Computed values

| compound | symmetry | system | method | result | experiment |
|---|---|---|---|---|---|
| ZrRuSi | Pnma, no. 62 | under uniaxial strain of +2.4% in the [001] direction, other dimensions fixed | HSE06 | density of states N(E) averaged over approximately E_F ± 0.4 eV 0.238 states/eV per atom | - |
| W2VS4Se2 | P3m1 | spins alternating (10-10) planes | r2SCAN+D3(BJ) | density of states N(E) averaged over approximately E_F ± 0.4 eV 0.183 states/eV per atom; maximum site-projected spin moment 0.460 Bohr magnetons | - |
| MnCo3 | R-3m, no. 166 | - | r²SCAN | density of states N(E) averaged over approximately E_F ± 0.4 eV 0.890 states/eV per atom; near-E_F spin polarization -65.87 %; maximum site-projected spin moment 3.521 Bohr magnetons | Co0.75Mn0.25 (alloy, Fm-3m): ordered moment = 0.6 μB (for Co, average moment) |
| In6AlN3As4 | R3m | - | rMS-RPBEl | density of states N(E) averaged over approximately E_F ± 0.4 eV 0.328 states/eV per atom | - |